MgPdSrBa (space group R3m, rhombohedral) / PET-OMat-S (machine-learned potential) (remark: without LO-TO splitting) / maximum zone-center phonon frequency (no LO-TO splitting): 241 1/cm
PH$_{4}$Br (space group P4/nmm, tetragonal) / r²SCAN+D3(BJ) / calculated minimum direct energy gap: 4.734 eV
Tl2ZrCl4IBr (space group Cm), +3% biaxial strain in the (001) plane / DFT-HSE06 / calculated bandgap: 3.45 eV
SiSe$_{2}$ (space group Ibam, orthorhombic), at 6 GPa / SevenNet-l3i5+D3(BJ) (machine-learned potential) (remark: doubtful: it relaxed to a cell whose proportions differ from the given one's by over 8%) / volume per atom: 21.7 A^3/atom [lab value: SiSe2 (Ibam) at ambient pressure: volume 28.25 Å³/atom (diffraction)]
LaAs$_{2}$O$_{4}$Br (space group P4/mmm, tetragonal) / DFT-HSE06 / calculated minimum direct energy gap: 1.475 eV
AlVTi$_{2}$C$_{2}$ (space group P3m1, trigonal) / HSE03 / electronic density of states near the Fermi level (within about 0.4 eV): 0.299 states/eV per atom
ZrNbSn (space group I4/mmm) / DFT-PBEsol / lowest q = 0 optical phonon frequency ν$_{opt}$ (minus sign if imaginary): 85.11 1/cm
Zn$_{4}$AuZr (space group P6/mmm, hexagonal), -0.8% biaxial strain in the (11-20) plane / r²SCAN+SOC / calculated bandgap: 0.00 eV
Pt$_{3}$Ta$_{4}$ (space group P6/mmm, hexagonal) / MS-PBEl / formation enthalpy: -0.55 eV atom⁻¹
Sr2PdPtSb2 (space group Pc) / MACE-MPA-0 (machine-learned potential) / lowest q = 0 optical phonon frequency ν$_{opt}$ (minus sign if imaginary): 44.88 1/cm
Ca2MgNP (space group P4/mmm) / PET-OMat-S (machine-learned potential) / volume per atom: 18.9 A^3/atom
Zn$_{2}$HgCdTe$_{4}$ (space group I-4, tetragonal) / PET-OMAD-S (machine-learned potential) / volume per atom: 31.0 A^3/atom